According to MACE-MPA-0 (machine-learned potential), tetragonal CuAuSb2O2Se2 in P-4m2, #115 has a cell volume per atom of 17.9 Å³ per atom.

Experimentally, Ni2Zr (Fd-3m) has a volume of 13.78 Å³/atom (diffraction). At the mBEEF level, cubic Laves phase Ni2Zr shows a cell volume per atom of 13.6 Å³ per atom.

In experiments on unstrained NbFeO4 (P2/c), the volume is 10.82 Å³/atom (diffraction). According to r2SCAN, monoclinic NbFeO4 in P2/c, #13 ((001)-plane biaxial strain: +1%) has a cell volume per atom of 11.0 Å³ per atom.

According to r2SCAN, orthorhombic Cd2La2Ge in Cmcm, #63 (uniaxially strained by -0.75% along [100]) has a cell volume per atom of 28.3 Å³ per atom.

According to r2SCAN, Bi3As5Te6 in Pm (+1% biaxial strain in the (001) plane) has a cell volume per atom of 30.6 Å³ per atom.

At the MACE-MPA-0 (machine-learned potential) level, cubic Fe4ReV in F-43m, #216 ((001)-plane biaxial strain: -2%) shows a cell volume per atom of 11.7 Å³ per atom.

According to CHGNet 0.3.0 (machine-learned potential), trigonal RuRb2F6 in P-3m1, #164 has a cell volume per atom of 17.3 Å³ per atom.

According to r2SCAN, orthorhombic Cd3Be2Se4Te in Imm2, #44 has a cell volume per atom of 25.0 Å³ per atom.

In the lab, unstrained TiGe2 (Fddd) shows a volume of 15.97 Å³/atom (diffraction). At the PBEsol level, C54 TiGe2 in Fddd, #70 (uniaxially strained by +1.5% along [010]) shows a cell volume per atom of 15.7 Å³ per atom.

At the PBEsol level, monoclinic RuLaGeSi in P21/m, #11 shows a cell volume per atom of 19.2 Å³ per atom.

According to PBEsol, NiAg2Cu2Ir2 in P1 (Cm order with 46% unlike pairs) has a cell volume per atom of 13.6 Å³ per atom.

According to PET-OMAD-S (machine-learned potential), monoclinic SrN6 in P21/m, #11 (uniaxially strained by +1.5% along [100]) has a cell volume per atom of 14.1 Å³ per atom.

At the PET-OMat-S (machine-learned potential) level, SnGeN2 in R-3m shows a cell volume per atom of 14.1 Å³ per atom.

At the MACE-MPA-0+D3(BJ) (machine-learned potential) level, CsRbO8BrCl in R3m shows a cell volume per atom of 19.2 Å³ per atom.

According to HSE06, orthorhombic Bi3Sc4S in Cmmm, #65 has a cell volume per atom of 24.5 Å³ per atom.

According to SevenNet-l3i5 (machine-learned potential), tetragonal Sn4AuPt3Sr2 in P-4m2, #115 has a cell volume per atom of 24.4 Å³ per atom.